DFT results

Pt₆SeTe₃ (space group R3)
functional: MACE-MPA-0 (machine-learned potential)
lowest optical-branch frequency at the BZ center (negative for an imaginary mode): 33.19 cm^-1

AsCs₂Mg₄Na₂P₃ (space group I4mm)
functional: DFT-r2SCAN
harmonic mean of the directional hole effective masses: 0.710 mₑ
Γ-point frequency of the computational cell's topmost phonon branch: 376.3 cm^-1
formation energy referenced to the P4mm phases of CsNaMg₂P₂ and CsNaMg₂As₂: -4.122 meV atom⁻¹

MoSe₈TiW₂ (space group Pmm2), shear strain of +2.25% between the [010] and [100] directions
functional: r2SCAN+rVV10
mean nearest-neighbour distance: 2.529 Å
minimum distance from Ti to its nearest neighbors: 2.518 Å
distance from Ti to its farthest first-shell neighbor: 2.609 Å

CrB-type SiY (space group Cmcm)
functional: OFR2
average volume per atom: 21.3 Å3/atom

RbLi2BiBr3Cl3 (space group P1)
functional: PET-OMat-S (machine-learned potential)
heat of formation: -1.57 eV/atom

BeCs₄P₂ (space group R3̄m)
functional: BEEF-vdW
CBM effective mass: 0.34 mₑ

Cd₃Zr₂ (space group P4/nmm)
functional: r2SCAN+SOC
remark: doubtful
DOS near EF (about ±0.2 eV): 0.662 states/eV per atom

Mg3Ta2O8 (space group R-3m)
functional: DFT-HSE06
calculated Eg: 6.03 eV

LiNbO3-type MgO₃Ti
functional: optPBE-vdW
remark: without LO-TO splitting
top zone-centre optical mode: 762 cm^-1
expt.: MgO3Ti (R-3): highest zone-centre phonon = 714 cm⁻¹ (powder, 293 K, Raman spectroscopy)

MgNi2Ga (space group P4/mmm)
functional: DFT-PBEsol
θD from the mean sound velocity: 397.1 K

Cu₂S₂Sr (space group I4/mmm)
functional: optPBE-vdW
heat of formation: -1.02 eV/atom

ClI₅P₃Rh₃ (space group P31m)
functional: MACE-MPA-0+D3(BJ) (machine-learned potential)
VRH shear modulus G: 17.08 GPa
modulus of elasticity (Hill average): 44.83 GPa
Γ-point frequency of the computational cell's topmost phonon branch: 335.1 cm^-1
formation energy referenced to the P3m1 phases of RhPCl₂ and RhPI₂: 18.55 meV atom⁻¹
Poisson's ratio νH in the Hill approximation: 0.313

KN₃ (space group R3̄m)
functional: DFT-PBEsol
static dielectric constant ε0: 4.4
expt.: KN3 (I4/mcm): static permittivity = 6.9

NaRhTe₂ (space group P3̄m1)
functional: optB86b-vdW
heat of formation: -0.56 eV/atom

Y2Lu2O (space group P4/mmm)
functional: DFT-r2SCAN
ρ0 × λ (∥ c): 13.13 10⁻¹⁶ Ω m²

CaCu₂GaSi (space group I4mm)
functional: DFT-PBEsol
C33: 143.4 GPa
C44: 35.44 GPa
direction-averaged Drude plasma frequency: 6.149 eV
intraband plasma energy for polarisation parallel to the basal plane: 5.650 eV
ħω_p,c: 7.043 eV
mean ρ0 × λ over crystal directions: 10.57 10⁻¹⁶ Ω m²

SnGe5Pb2 (space group Cmm2)
functional: DFT (LDA)
calculated Eg: 0.00 eV

MgO₃Zn₂ (space group P3m1), +1.5% (0001) biaxial strain
functional: LMBJ
calculated Eg: 3.20 eV
expt.: MgO3Zn2 (alloy, P63mc): band gap = 3.99 eV (film, optical transmission)

OZr₄ (space group Pm3̄m)
functional: DFT-r2SCAN
lowest optical-branch frequency at the BZ center (negative for an imaginary mode): 156.8 cm^-1

AcZn2VN4 (space group I-42m), +1% uniaxial strain along [001]
functional: MACE-MPA-0+D3(BJ) (machine-learned potential)
average volume per atom: 13.0 Å3/atom

NbTaW₂ (space group P2/m)
functional: DFT-HSE06
average volume per atom: 16.7 Å3/atom

NbSiY (space group P4/nmm)
functional: rev-vdW-DF2
average volume per atom: 20.6 Å3/atom

AuLiTlY (space group F4̄3m)
functional: MACE-MPA-0 (machine-learned potential)
incompressibility: 70 GPa

Mg₃O₄Zn (space group P6̄m2), +1% axial strain in the [112̄0] direction
functional: rigid-ion Morse (force field)
elastic strain energy: 0.176 meV atom⁻¹
σ_uniaxial (tensile > 0): 0.502 GPa

AuMgZnZr (space group F4̄3m)
functional: MS-PBEl
DOS near EF (about ±0.2 eV): 0.396 states/eV per atom
mean carrier speed at the Fermi energy: 5.876 10⁵ m/s

phi-AgIn₂, -1.5% (110) biaxial strain
functional: HISS
average volume per atom: 22.3 Å3/atom
expt.: unstrained AgIn2 (I4/mcm): volume = 22.17 Å³/atom (diffraction)

I₃KV (space group P6₃/mmc)
functional: DFT-HSE06
remark: not the ground state
largest on-site spin moment: 2.811 μ_B

Cd5SeTe4 (space group R3m)
functional: DFT-HSE06
a-axis lattice constant: 4.584 Å
length of lattice vector c: 56.10 Å
ρ_calc: 5.619 g cm⁻³
mean nearest-neighbour distance: 2.785 Å
minimum distance from Te to its nearest neighbors: 2.824 Å
distance from Te to its farthest first-shell neighbor: 2.844 Å

OsPt₂ (space group P3̄m1)
functional: DFT-HSE06
lowest optical-branch frequency at the BZ center (negative for an imaginary mode): 80.03 cm^-1

ZrN (space group R3m)
functional: DFT-r2SCAN
remark: doubtful
ρ(300 K): 61.6 μΩ cm
expt.: ZrN (cubic, Fm-3m): resistivity = 20 μΩ cm (293 K)

TaMoN2 (space group Pmn21)
functional: PET-MAD-S 1.6 (machine-learned potential)
heat of formation: -0.61 eV/atom

A-type Y2O3 (space group P-3m1)
functional: DD-r2SCANH
calculated Eg: 6.79 eV
expt.: Y2O3 (Ia-3): band gap = 5.5 eV